DFT results

Calculations on Ga2InSb3 [P3m1] with DFT-PBEsol yield a unit-cell parameter a of 4.418 Å, a cell parameter along the c axis of 10.82 Å, a calculated density of 5.625 g/cc, an average nearest-neighbor distance of 2.671 Å and a separation of the closest pair of atoms of 2.643 Å.

With DFT-PBE, we obtain for F_H in BaGa2H2 [P-3m1] (1 in 12) a unit-cell parameter a of 4.563 Å, a cell parameter along the c axis of 5.000 Å, a mean dopant–nearest-neighbour distance of 2.136 Å and a change in average atomic volume of 1.708 %.

With DFT-PBE, we obtain for VAl3O6 [R3] a unit-cell parameter a of 4.892 Å and a cell parameter along the c axis of 13.32 Å.

With DFT-PBE, we obtain for TaNbC [P3m1] a unit-cell parameter a of 3.128 Å, a cell parameter along the c axis of 4.972 Å, a calculated density of 11.27 g/cc, an average nearest-neighbor distance of 2.195 Å and a separation of the closest pair of atoms of 2.194 Å.

Calculations on As substituting for Te (site 1 of 8) in MoW3Te8 [Pm] (6.25% As) with PBE+D3(BJ) yield a unit-cell parameter a of 6.283 Å, a unit cell dimension b of 3.478 Å, a cell parameter along the c axis of 13.30 Å, an average of the 3 shortest interatomic distances from the doping site of 2.622 Å and a change in average atomic volume of -1.583 %.

Calculations on NiPS3 (nickel phosphorus trisulfide) [C2/m] with PBE+D3(BJ) (remark: not the ground state) yield a unit-cell parameter a of 5.763 Å, a unit cell dimension b of 9.972 Å, a cell parameter along the c axis of 6.454 Å, a calculated density of 3.489 g/cc, an average nearest-neighbor distance of 2.120 Å and a conventional-cell β of 107.5 deg. Measurements on it find a = 5.808, b = 10.095, c = 6.63 Å (powder X-ray diffraction, on the paper's own axes).

With DFT-PBE, we obtain for Fe4Ni3 [C2/m] a unit-cell parameter a of 15.98 Å, a unit cell dimension b of 4.071 Å, a cell parameter along the c axis of 2.462 Å, a calculated density of 8.299 g/cc, an average nearest-neighbor distance of 2.438 Å and a conventional-cell β of 93.31 deg.

Calculations on Ti substituting for Sb (site 2 of 3) in BiSb3Te6 [Cm] (1 in 9) with PBE+D3(BJ) yield a unit-cell parameter a of 7.416 Å, a unit cell dimension b of 4.277 Å, a cell parameter along the c axis of 20.04 Å, an average of the 6 shortest interatomic distances from the doping site of 2.838 Å and a change in average atomic volume of -1.459 %.

With DFT-PBEsol, we obtain for TiSiC2 [P3m1] a unit-cell parameter a of 3.176 Å and a cell parameter along the c axis of 15.90 Å.

With DFT-PBEsol, we obtain for Ga2AsP [P3m1] a unit-cell parameter a of 3.922 Å and a cell parameter along the c axis of 19.22 Å.

With DFT-r2SCAN, we obtain for AlBN2 [Cm] a unit-cell parameter a of 11.30 Å, a unit cell dimension b of 2.662 Å, a cell parameter along the c axis of 4.871 Å, a calculated density of 3.156 g/cc, an average nearest-neighbor distance of 1.584 Å and a conventional-cell β of 109.0 deg.

With PBE+D3(BJ), we obtain for S_Se (site 3 of 4) in In3GaSe4 [P3m1] (1 in 16) a unit-cell parameter a of 3.954 Å, a cell parameter along the c axis of 16.56 Å, an average of the 3 shortest interatomic distances from the doping site of 2.540 Å and a change in average atomic volume of -0.656 %.